When rock salt InN is calculated with DFT (LDA), the computed E_gap is 0.2 eV. Measurements on InN (P63mc) find a band gap of 0.7 eV (photoluminescence).
When YScIn2N4 (C2/m) (-1.2% biaxial strain in the (001) plane) is calculated with DD-PBE0, the computed E_gap is 2.8 eV.